Computed values

## VCrAlB2 (Cmcm)
GGA-PBEsol results
volume: 9.6 Å³/atom

## Y5Ga2Pb13 (P4/mmm)
r²SCAN results
volume: 27.5 Å³/atom

## pyrite-type tin dioxide
r2SCAN+rVV10 results
volume: 11.0 Å³/atom
expt.: SnO2 (P42/mnm): volume 11.97 Å³/atom (diffraction)

## Ba2Ta15O32 (R-3)
r²SCAN results
volume: 12.8 Å³/atom
expt.: volume 12.61 Å³/atom (diffraction)

## Cd2SnSiAs4 (I-4)
HSE06+D3 results
volume: 25.0 Å³/atom

## Na3Li2SrNbNiAs4 (P1)
r²SCAN results
volume: 21.0 Å³/atom

## CoScTe (F-43m)
r2SCAN+rVV10 results
volume: 18.0 Å³/atom

## YMo2Al4B (I4/mmm)
r²SCAN results
volume: 16.4 Å³/atom

## Ti2Ta2PtC3 (P6_3/mmc)
r²SCAN results
volume: 12.2 Å³/atom

## MgNb3O8 (P1)
r²SCAN results
volume: 11.4 Å³/atom

## YGeAsO6 (P312)
r²SCAN results
volume: 11.3 Å³/atom

## TiNb4O5 (P4/mmm)
r²SCAN results
volume: 12.2 Å³/atom

## Tl3GeTe3 (R-3)
r2SCAN+rVV10 results
volume: 35.3 Å³/atom

## Cs3GaO3 (P21/c)
r²SCAN results
volume: 23.7 Å³/atom

## TiTaIrPtGe2 (R3m)
HSE results
volume: 17.6 Å³/atom

## SrO2 (strontium peroxide) (C2/c)
rev-vdW-DF2 results
volume: 14.7 Å³/atom
expt.: SrO2 (I4/mmm): volume 13.76 Å³/atom (diffraction)

## AgGe2P3 (Cmc2_1)
HSE06+D3 results
volume: 20.2 Å³/atom

## HfTiO4 (P21)
r²SCAN results
volume: 10.2 Å³/atom

## CaB2C14 (Cmm2)
r²SCAN results
volume: 11.3 Å³/atom

## Rb2Mg3Te4 (C222)
r2SCAN+rVV10 results
volume: 35.2 Å³/atom

## CuZn2Au3Si2Te8 (P-4)
HSE results
volume: 28.7 Å³/atom

## Lu2GaSi (Amm2)
r²SCAN results
volume: 20.9 Å³/atom

## Ho5CuBi3 (P6_3/mcm)
r²SCAN results
volume: 26.0 Å³/atom

## Sn3O4 (tritin tetroxide) (P2_1/c)
HSEsol results
volume: 15.9 Å³/atom

## AlSi2C4P (I-42m)
HSE results
volume: 10.3 Å³/atom

## clinopyroxene zinc metasilicate
r²SCAN results
volume: 11.1 Å³/atom
expt.: volume 11.05 Å³/atom (diffraction)

## Pb2MnTeO6 (R3)
r2SCAN+U results
volume: 13.4 Å³/atom

## Sn4Sb2Te (R-3m)
r²SCAN results
volume: 30.4 Å³/atom

## Al3BC (Pnma)
HSEsol results
volume: 11.9 Å³/atom

## HfTaWSn (Cmcm)
GGA-PBEsol results
volume: 18.9 Å³/atom

## KNa3Ca2Si2S8 (P2)
HSE results
volume: 22.9 Å³/atom

## NaAg2TaSeS3 (Pmn2_1)
r2SCAN+rVV10 results
volume: 24.8 Å³/atom